Calculated properties

crystal, symmetry, system, observed, theory, remark, result
α-Sr2VO4, I4/mmm, "(001) biaxial strain, ε = +1.5%", -, HSE, -, max. atomic spin moment ms 1.027 Bohr magnetons
delafossite CuInO2, R-3m, +1.5% shear deformation between [1-100] and [11-20], -, HLE16, -, me* 0.41 m0
CaMn2P2, I4/mmm, "collinear AFM, moments changing sign from one (001) plane to the next", "CaMn2P2 (P-3m1): ordered moment = 4.2 μB (single crystal, for Mn, 6 K, single-crystal neutron diffraction)", SOGGA11, -, DOS near EF (about ±0.4 eV) 0.883 states/eV per atom; max. atomic spin moment ms 0.870 Bohr magnetons
Rh5Ni2, I4/mmm, -, -, GGA-PBEsol, -, lattice constant a 2.657 Å; c-axis length 25.10 Å; ρ 11.85 g/cc; avg. NN distance rNN 2.561 Å; min. Rh–1NN distance 2.545 Å; first-shell Rh bond distance (max.) 2.675 Å
C4H21NO6, P2_1/m, external pressure of 0.5 GPa, -, r²SCAN+D3(BJ), without LO-TO splitting, highest phonon wavenumber at q = 0 (without LO–TO splitting) 3443 cm-1
K3Ag2AuAs2, C2/m, "(001) biaxial strain, ε = -2.4%", -, r²SCAN, -, lattice constant a 10.30 Å; b-axis lattice constant 5.793 Å; c-axis length 8.054 Å; ρ 5.279 g/cc; avg. NN distance rNN 2.886 Å; min. As–1NN distance 2.525 Å
Ti4CrS4, I4/m, -, -, r²SCAN, -, ρ 4.364 g/cc; avg. NN distance rNN 2.463 Å; lattice constant a 9.179 Å; c-axis length 3.357 Å; mean distance d_avg of the 7 nearest atoms from the Ti site 2.526 Å
RuP4, C2221, on the lattice of FeP4, -, r²SCAN, -, me* 0.33 m0
Li3SO4F, P-43m, -, -, SevenNet-l3i5 (machine-learned potential), without LO-TO splitting, highest phonon wavenumber at q = 0 (without LO–TO splitting) 1065 cm-1
Sc2GeTe4, Fd-3m, -, -, GGA-PBEsol, -, elastic stiffness c44 8.16 GPa; ν (Hill average) 0.414; longitudinal wave velocity of the polycrystalline aggregate 3.224 km s⁻¹; transverse elastic wave velocity in the polycrystal 1.233 km s⁻¹; Debye characteristic temperature from elastic data 132.4 K
Ti2Mo5Co, Pmmm, +2% uniaxial strain along [100], -, EAM (force field), -, strain energy Es 4.388 meV/atom; applied uniaxial stress (σ > 0 for tension) 4.481 GPa
Fe4Pt4Ni, I4/mmm, external pressure of 16 GPa, -, HSE, -, average volume per atom 13.0 Å^3/atom
Fe2PtPd4Ni5, Pm, +2.25% biaxial strain in the (001) plane, -, GGA-PBEsol, -, average volume per atom 12.8 Å^3/atom
LuMn2Sn2, I4/mmm, "(100) biaxial strain, ε = -4.5%", -, rev-vdW-DF2, not the ground state, magnetic moment per atom 0.00 Bohr magnetons per atom
CoNiW2P4, P-3m1, +4.5% shear strain between [0001] and [1-100], -, SevenNet-0 (machine-learned potential), -, strain energy Es 7.646 meV/atom; τ 4.093 GPa
GaAsO4, C222_1, -, "GaAsO4 (P3121): volume = 13.61 Å³/atom (173 K, diffraction)", MS2, -, average volume per atom 14.6 Å^3/atom
ScRhH6, R-3m, -, -, r²SCAN, -, average volume per atom 7.3 Å^3/atom
MgZrPd, P-62m, -, -, SevenNet-l3i5 (machine-learned potential), without LO-TO splitting, highest phonon wavenumber at q = 0 (without LO–TO splitting) 270 cm-1
RhSn2, I4/mcm, "(001) biaxial strain, ε = +1%", unstrained RhSn2 (I4/mcm): volume = 19.25 Å³/atom (diffraction), GGA-PBEsol, -, average volume per atom 19.6 Å^3/atom
Fe4ZnGa, C2/m, up-up-down magnetic order, -, DFT-LDA, -, magnetic moment per atom 0.50 Bohr magnetons per atom
C8H9NOTe, P-1, external pressure of 1.5 GPa, -, PET-MAD-S 1.6+D3(BJ) (machine-learned potential), -, average volume per atom 9.7 Å^3/atom
PbZnSeTe, P3m1, -, -, GGA-PBEsol, -, average volume per atom 31.4 Å^3/atom
BaCaP, P4/nmm, -, -, GGA-PBEsol, -, lowest zone-center optical phonon frequency (negative if imaginary) 60.77 cm-1
Hf3Ti3CoSeS, P-6, -1.6% biaxial strain in the (0001) plane, -, HISS+SOC, -, DOS near EF (about ±0.2 eV) 0.401 states/eV per atom
SiBr4, I-43m, external pressure of 2 GPa, -, rev-vdW-DF2, doubtful: two programs disagree under rev-vdW-DF2, me* 1.09 m0
CaMoF6, Fm-3m, -, -, OFR2, -, magnetic moment per atom 0.25 Bohr magnetons per atom
S, P21/c, +2% biaxial strain in the (010) plane, -, r²SCAN+D3(BJ), doubtful, me* 1.76 m0
CdGaSbSe, R3m, -, -, HSE, doubtful: it includes the strain energy of another functional's geometry, heat of formation -0.49 eV per atom
PbSbSe2I, C2/m, -, -, GGA-PBEsol, -, heat of formation -0.45 eV per atom
YPd4Cu2Si, R-3m, -, -, PBEsol+DMFT, -, largest long-lived d-shell local moment in the paramagnetic state 0.015 Bohr magnetons; highest instantaneous on-site magnetic moment of the d electrons 0.687 Bohr magnetons; quasiparticle mass renormalization 1.007
PbLaPSe, R3m, -, -, GGA-PBEsol, without LO-TO splitting, highest phonon wavenumber at q = 0 (without LO–TO splitting) 240 cm-1
MnPb4, Fmmm, -2% biaxial strain in the (001) plane, -, CHGNet 0.3.0 (machine-learned potential), not the ground state, average volume per atom 30.5 Å^3/atom